hexagonal molybdenum monophosphide (under +1.5% shear between [11-20] and [1-100]) was studied in PBEsol (remark: without LO-TO splitting), where its highest zone-center phonon equals 412 cm-1. Experiment gives unstrained MoP (P-6m2) a highest zone-centre phonon of 409 cm⁻¹ (single crystal, Raman at room temperature).

C1 Si2 Sn5 in P3m1 (P = 8 GPa) was studied in r2SCAN+SOC, where its computed band gap equals 0.00 eV.

Au1 La2 Si2 Zn1 in P-6m2 was studied in HSE06, where its density of states within about 0.2 eV of the Fermi level equals 0.654 states/eV per atom.

Within RPA@r2SCAN, N3 Nb1 Si1 Zr1 in P3m1 is found to have a formation energy of -0.91 eV/atom.

Within PBEsol, O6 Pb1 Ru1 Sc2 in R3 ((0001) plane strained biaxially by +2%) is found to have a magnetic moment of 0.20 μB/atom.

Within r2SCAN+D4, ordered In₀.₆Ga₀.₄P₀.₄Sb₀.₆ in R3m (-0.5% axial strain in the [0001] direction) is found to have a volume of 28.5 Å³/atom.

Within BEEF-vdW, In2 Zn1 Zr3 in P4/mmm is found to have a density of states within about 0.4 eV of the Fermi level of 0.779 states/eV per atom.

ordered AuTlI₁.₅Br₂.₅ in P1 ((001) plane strained biaxially by +3%) was studied in LDA, where its computed band gap equals 0.44 eV.

ordered Ta₀.₅Nb₀.₅Co₂Al₃ in I4/mmm ((100) plane strained biaxially by -0.5%) was studied in HSE06, where its volume equals 12.8 Å³/atom.

Within MS-PBEl, C3 Ge1 Si4 in P-43m ((001) plane strained biaxially by +1.5%) is found to have an energy relative to the unstrained cell of 5.112 meV/atom and a mean in-plane stress, positive in tension of 4.381 GPa.

Within r²SCAN, Al1 Ga1 N1 P1 in Pmc2₁ is found to have a volume of 15.1 Å³/atom.

Mg1 Rh2 Ta1 in P4/mmm was studied in PBEsol, where its bulk modulus equals 137 GPa.